Calculated properties

- CoPtIrAl3 [P4mm]: DFT (PBEsol) electronic DOS in a window of about ±0.2 eV centered on the Fermi energy 0.358 states/eV per atom
- zinc-blende BP [F-43m], -0.5% uniaxial strain along [110]: GFN1-xTB (tight binding) energy difference ΔE with respect to the unstrained lattice 0.304 meV/atom, σ_uniaxial (tensile > 0) -1.655 GPa
- CsCl-type ScRu: DFT (PBEsol) lattice constant a 3.169 angstrom, density ρ 7.619 g/cm³, average distance from each atom to its closest neighbor 2.744 angstrom, average distance from Sc to its 8 nearest neighbors 2.744 angstrom [measured: a = 3.203 Å (CsCl type), density 7.4 g/cm³ (B2)]
- CuAu-ordered GaAlN2 [P-4m2], +0.8% biaxial strain in the (001) plane: DFT (PBE) calculated bandgap 2.82 eV
- TaNbN2 [P-6m2]: PET-OMat-S (machine-learned potential) bulk elastic modulus 332 GPa
- Sr [Fm-3m]: DFT (PBEsol) volume per atom 51.8 Å³/atom [measured: volume 56.32 Å³/atom (diffraction)]
- rock-salt BaTe: DFT (PBEsol) bulk elastic modulus 32 GPa [measured: bulk modulus 30.5 GPa (NaCl type, mean cation polyhedral modulus, equals crystal's by symmetry)]
- B19 TiPt [Pmma]: DFT (PBEsol) density ρ 13.34 g/cm³, average distance from each atom to its closest neighbor 2.725 angstrom, lattice constant a 4.572 angstrom, lattice constant b 2.742 angstrom, c lattice constant 4.822 angstrom, average distance from the Ti site to its 12 nearest neighbors 2.785 angstrom [measured: a = 4.55 Å (powder, X-ray diffraction, on the paper's own axes)]
- half-Heusler VCoSn [F-43m]: LDA (VWN) (remark: doubtful) hole eff. mass (directional harmonic avg.) 1.531 m_e
- AuPd2AgSn2 [P-3m1]: DFT (r2SCAN) bulk resistivity × MFP, c direction 22.48 10⁻¹⁶ Ω m²
- Ti2RuAl [P4/mmm]: DFT (PBEsol) electronic DOS in a window of about ±0.2 eV centered on the Fermi energy 0.979 states/eV per atom, average Fermi velocity 2.395 10⁵ m/s, modulus of rigidity (Hill average) 52.72 GPa, VRH-averaged elastic modulus E 142.6 GPa, elastic stiffness c11 220.4 GPa, elastic stiffness c12 130.1 GPa
- matlockite-type BaFBr [P4/nmm]: DFT (PBEsol) CBM effective mass 0.51 m_e
- In2AlP3 [I-4m2]: DFT (PBE) volume per atom 24.4 Å³/atom
- CdHg3S4 [Cm]: Stillinger-Weber (force field) formation energy referenced to the P63mc phases of CdS and HgS 0.046 meV/atom
- GaAl3Sb2As2 [P-4m2]: DFT (PBEsol) (remark: without LO-TO splitting) maximum zone-center phonon frequency (no LO-TO splitting) 354 cm⁻¹
- CoAuAl2 [Fm-3m]: EAM (force field) elastic stiffness c11 15.68 GPa, elastic stiffness c12 72.67 GPa, elastic stiffness c44 32.19 GPa
- BaSrNBr [P2/m]: DFT (PBEsol) (remark: doubtful) one-third of the trace of the high-frequency dielectric tensor 5.386, directionally averaged long-wavelength refractive index 2.321
- fluorite-type LuH2 [Fm-3m], +1.5% biaxial strain in the (001) plane: DFT (r2SCAN) electrical resistivity at 300 K 14.7 micro-ohm cm [measured: unstrained LuH2 (cubic fluorite, Fm-3m): resistivity 9.3 μΩ cm (295 K, four-probe resistivity)]
- YScGa2N4 [P4mm]: SCAN calculated bandgap 0.92 eV
- ZnSiN2 [P3m1], at 1.5 GPa: PET-OMAD-S+D3(BJ) (machine-learned potential) average lattice thermal conductivity at room temperature 61.28 W/m·K, κ_ph(300 K) perpendicular to the c axis 68.38 W/m·K, phonon thermal conductivity along the c-axis at room temperature 47.10 W/m·K, κ_l,avg (300 K, no isotope scattering) 71.17 W/m·K
- B2 CoAl: DFT (r2SCAN) volume per atom 11.3 Å³/atom
- HfNb2N3 [I4/mmm], on the lattice of HfZr2N3: DFT (LDA) (remark: doubtful) electronic DOS in a window of about ±0.2 eV centered on the Fermi energy 0.426 states/eV per atom
- alpha-LiGaO2 [R-3m], on the lattice of LiRhO2: DFT (PBEsol) average distance from each atom to its closest neighbor 2.077 angstrom, average distance from the Ga site to its 6 nearest neighbors 2.045 angstrom
- zinc-blende ZnSe [F-43m], -2.4% biaxial strain in the (001) plane, other dimensions held: DFT (PBEsol) average distance from each atom to its closest neighbor 2.399 angstrom, min. Zn–1NN distance 2.399 angstrom, longest Zn–neighbour distance in the first coordination sphere 2.399 angstrom